PBE run on CsSbCl6 (R-3) finished: cell volume per atom = 35 Å3/atom
r²SCAN+U run on NiO (P6_3/mmc) finished: cell volume per atom = 9 Å3/atom; vs lab value: NiO (Fm-3m): volume = 9.11 Å³/atom (diffraction)
r²SCAN run on AlTi6Si (P-6m2) finished: cell volume per atom = 16 Å3/atom
PBE run on Zn2BaGe4 (I4/mmm) finished: cell volume per atom = 25 Å3/atom
r²SCAN+rVV10 run on AgTe2Br (C2) finished: cell volume per atom = 32 Å3/atom
r²SCAN+U run on Fe3NdSr2O9 (P-3c1) finished: cell volume per atom = 12 Å3/atom
r²SCAN run on Ba2V3RuAs4 (C2/m) finished: cell volume per atom = 22 Å3/atom
r²SCAN run on Sn4AuCs5 (I-4) finished: cell volume per atom = 49 Å3/atom
PBE run on AgMnF6 (P-1) finished: cell volume per atom = 14 Å3/atom
r²SCAN run on Pd6TmSb (Fm-3m) finished: cell volume per atom = 16 Å3/atom
PBE run on LiClO4 (F-43m) finished: cell volume per atom = 20 Å3/atom; vs lab value: LiClO4 (Pnma): volume = 12.05 Å³/atom (diffraction)
PBE run on NaBF4 (I-4) finished: cell volume per atom = 22 Å3/atom; vs lab value: NaBF4 (Cmcm): volume = 12.11 Å³/atom (diffraction)
r²SCAN run on RbCrH2O (Cmcm) finished: cell volume per atom = 15 Å3/atom
r²SCAN+rVV10 run on Ni3BaO6 (P-31m) finished: cell volume per atom = 13 Å3/atom
r²SCAN run on Mn7As8 (P-3m1) finished: cell volume per atom = 18 Å3/atom
r²SCAN run on Nb2Rh2GaSb (I-42d) finished: cell volume per atom = 19 Å3/atom
r²SCAN run on Sr2YOsO6 (P21/c) finished: cell volume per atom = 14 Å3/atom
r²SCAN+rVV10 run on Rb3K5Be8O12 (Pm) finished: cell volume per atom = 15 Å3/atom
r²SCAN+rVV10 run on AuAgCs2Cl6 (C222_1) finished: cell volume per atom = 30 Å3/atom; vs lab value: AuAgCs2Cl6 (Fm-3m): volume = 28.53 Å³/atom (diffraction)
r²SCAN run on Na2AgLuCl6 (P21/c) finished: cell volume per atom = 24 Å3/atom
r²SCAN run on GaCaSiH (P3m1) finished: cell volume per atom = 17 Å3/atom; vs lab value: volume = 17.26 Å³/atom (diffraction)
r²SCAN+rVV10 run on Eu3P2O8 (P-3) finished: cell volume per atom = 16 Å3/atom
r²SCAN run on AgIrP2O8 (C2/m) finished: cell volume per atom = 13 Å3/atom
r²SCAN run on AuBa2Cl2F3 (Cmme) finished: cell volume per atom = 23 Å3/atom
PBE run on AlLiNa2F6 (Fm-3m) finished: cell volume per atom = 11 Å3/atom; vs lab value: AlLiNa2F6 (P21/c): volume = 10.63 Å³/atom (293 K, diffraction)
r²SCAN run on Ru6GdCeC2 (Fm-3m) finished: cell volume per atom = 14 Å3/atom
r²SCAN+rVV10 run on KTe (P-62m) finished: cell volume per atom = 42 Å3/atom; vs lab value: volume = 43.66 Å³/atom (diffraction)
PBE run on ScNa3Br6 (P-31c) finished: cell volume per atom = 31 Å3/atom; vs lab value: volume = 29.78 Å³/atom (diffraction)
r²SCAN run on Cd2LaCa (Fm-3m) finished: cell volume per atom = 29 Å3/atom
r²SCAN+rVV10 run on K3Au3PbPo (R3m) finished: cell volume per atom = 30 Å3/atom
r²SCAN+U run on AlMnSr2O5 (Ima2) finished: cell volume per atom = 13 Å3/atom
r²SCAN run on CaBa2BN3 (P4/mmm) finished: cell volume per atom = 19 Å3/atom